Computed values

Sn3Cd2HgTe6 (P3m1, trigonal) by r2SCAN (remark: without LO-TO splitting) => ω_max(Γ) 150 1/cm
Cd5OS4 (I-4m2) by HSE06 => ΔHf -0.8 eV per atom
CaSrMgMoO6 (F-43m, cubic) by HSE06 => cell volume per atom 12 Å³ per atom
PdPt5Cu2 (I4/mmm, tetragonal) by HSE06 => ΔHf -0.1 eV per atom
anatase titanium dioxide (I4_1/amd, tetragonal) by r2SCAN => cell volume per atom 11 Å³ per atom; vs measured: volume 11.36 Å³/atom (diffraction)
Ge3S2Se (Immm, orthorhombic) by N12-SX => theoretical band gap 0.2 eV
Ca2NiPd (Fm-3m, cubic) by HSE06 (remark: doubtful: a missing or small moment may come from starting with too little spin, or none; without LO-TO splitting) => ω_max(Γ) 217 1/cm
NaMnCl3 (R-3), -3% biaxial strain in the (11-20) plane by r2SCAN (remark: without LO-TO splitting) => ω_max(Γ) 261 1/cm
AlInO2 (I4mm), +1% uniaxial strain along [110] by MACE-MPA-0 (machine-learned potential) => cell volume per atom 16 Å³ per atom
MgBeSe2 (I-42d, tetragonal) by r2SCAN => average electron effective mass 0.38 m₀
Al4PAsSb2 (R3m, rhombohedral) by PET-MAD-S 1.6 (machine-learned potential) => softest optical mode frequency at q = 0 (negative if unstable) 46.38 1/cm
B2 PdAl (Pm-3m, cubic), +1.2% biaxial strain in the (001) plane by HISS (remark: doubtful: the k-mesh, or the interpolation on it, may be too coarse; without LO-TO splitting) => ω_max(Γ) 227 1/cm
CuIn2AsS2 (I-4m2, tetragonal) by PET-OMAD-S (machine-learned potential) (remark: without LO-TO splitting) => ω_max(Γ) 298 1/cm
Ag2SiSe3 (Cmc21) by PBEsol => ΔHf -0.2 eV per atom
Ca5AsP7 (Cm, monoclinic) by PBEsol => cell volume per atom 22 Å³ per atom
awaruite (Ni3Fe), +2.4% biaxial strain in the (001) plane by LDA => total magnetic moment per atom 1.2 μB/atom; vs measured: unstrained Ni3Fe (Cu3Au type, Pm-3m): saturation moment per atom 1.2 μB (ordered, approximate)
La2Se3 (lanthanum(III) selenide) (Pnma, orthorhombic) by MACE-MPA-0+D3(BJ) (machine-learned potential) => ΔHf -2.1 eV per atom; vs measured: La2Se3 (I-43d): formation enthalpy -933.5 kJ/mol, or -1.935 eV/atom
Ti3MoCu2 (P-3m1, trigonal) by revTPSS (remark: doubtful: it includes the strain energy of another functional's geometry) => ΔHf -0.1 eV per atom
RbKSeS (P3m1) by rMS-RPBEl => hole conductivity effective mass (directional harmonic mean) 2.654 m₀
CrB (chromium monoboride) (Cmcm, orthorhombic) by PBEsol => cell volume per atom 8 Å³ per atom; vs measured: volume 8.55 Å³/atom (diffraction)
NaLiZnTe2 (P3m1) by SevenNet-l3i5 (machine-learned potential) => elastic tensor component C44 6.35 GPa, ν_VRH 0.319, longitudinal wave velocity of the polycrystalline aggregate 2.979 km/s, polycrystalline shear wave velocity 1.536 km/s, Debye temperature (elastic) 170.5 K
NbSi5Mo2Ru4 (I4/mmm, tetragonal) by PET-OMAD-S (machine-learned potential) => elastic tensor component C44 102.1 GPa, ν_VRH 0.328, longitudinal wave velocity of the polycrystalline aggregate 6.566 km/s, polycrystalline shear wave velocity 3.322 km/s, Debye temperature (elastic) 468.2 K
AgCu8 (I4/mmm, tetragonal), +0.8% biaxial strain in the (001) plane by PET-OMAD-S (machine-learned potential) (remark: without LO-TO splitting) => ω_max(Γ) 250 1/cm
Cu6GaGe (P-6m2, hexagonal) by r2SCAN => cell volume per atom 12 Å³ per atom